Task: estimate the HISS result for B2 AlRu.
Answer: volume 13.0 Å^3/atom
Measurements on AlRu (Pm-3m) find a volume of 13.39 Å³/atom (diffraction).